Simulation summary

| formula | space group | case | method | remark | result | expt. |
|---|---|---|---|---|---|---|
| Cs2TlAlCl6 | Fm-3m, #225 | constrained to the Cs2TlRhCl6 lattice | PET-OMAD-S+D3(BJ) (machine-learned potential) | - | longitudinal sound velocity vl (polycrystalline) 3.374 km s⁻¹; vt (polycrystal) 1.605 km s⁻¹; ΘD (elastic) 177.5 K | - |
| NbW3Mo | Fmm2 | at 8 GPa | DFT (PBEsol) | - | density of states N(E) averaged over approximately EF ± 0.2 eV 0.441 states/eV per atom | - |
| InGa2AlAs4 | I-4, #82 | - | r2SCAN meta-GGA | - | mh* (harmonic average over directions) 0.149 m0; arithmetic mean of the Voigt and Reuss shear moduli 41.54 GPa; E_Hill 104.0 GPa; single-crystal elastic constant C11 108.6 GPa; single-crystal elastic constant C12 50.39 GPa | - |
| Rb2K2Ag2AsP | P1 | P1 order with 67% unlike pairs | DFT (PBEsol) | - | me* 0.35 m0 | - |
| γ-GaSe | - | uniaxial strain ε = +0.5% along [11-20] | r2SCANh | - | calculated minimum direct energy gap 1.928 eV | unstrained GaSe (R3m): band gap = 2.01 eV (295 K, photoluminescence peak) |
| RuCo2PdNi4 | Pmmm, #47 | - | DFT (PBEsol) | - | magnetic moment 0.74 μB/atom | - |
| P3Cl14Br | I4/m, #87 | - | r2SCAN+rVV10 | - | calculated minimum direct energy gap 2.172 eV | - |
| C6H12N2PdS4 | P-1, #2 | -3% (100) biaxial strain | DFT-LDA | - | calculated minimum direct energy gap 2.198 eV | - |
| Ge3Se2Te | P3m1, #156 | - | rev-vdW-DF2 | doubtful | mh* (harmonic average over directions) 0.236 m0 | - |
| Fe2Ga2O5 | P-3m1, #164 | - | PBEsol+SOC | - | density of states N(E) averaged over approximately EF ± 0.2 eV 0.338 states/eV per atom; highest spin magnetic moment among all atomic sites 3.653 μ_B; largest magnitude of the atomic orbital moment μL 0.054 μ_B | - |
| Sn2Ge3Se3Te2 | R-3m, #166 | - | r2SCAN meta-GGA | - | lattice constant a 4.187 angstrom; c lattice constant 51.26 angstrom; mass density 6.064 g/cm^3; mean nearest-neighbor separation 2.937 angstrom | - |
| chalcopyrite AgAlSe2 | I-42d | -1.6% uniaxial strain along [110] | PET-OMat-S (machine-learned potential) | - | E_strained − E_unstrained 1.026 meV per atom; uniaxial stress (tension positive) -0.851 GPa | - |